{"formula": "LaRu4Sb12", "sg": "Im-3", "experiment": "bulk modulus 98 GPa (filled skutterudite)", "xc": "PBE+D3", "K0 [GPa]": 106}
{"formula": "perovskite SmScO3", "xc": "AM05", "K0 [GPa]": 171}
{"formula": "delafossite CoPdO2", "sg": "R-3m, No. 166", "experiment": "bulk modulus 224 GPa (3-layer polytype, powder, high-pressure XRD to 10 GPa)", "xc": "DFT-LDA", "K0 [GPa]": 257}
{"formula": "W5B21", "sg": "P63/m", "xc": "revTPSS", "K0 [GPa]": 297}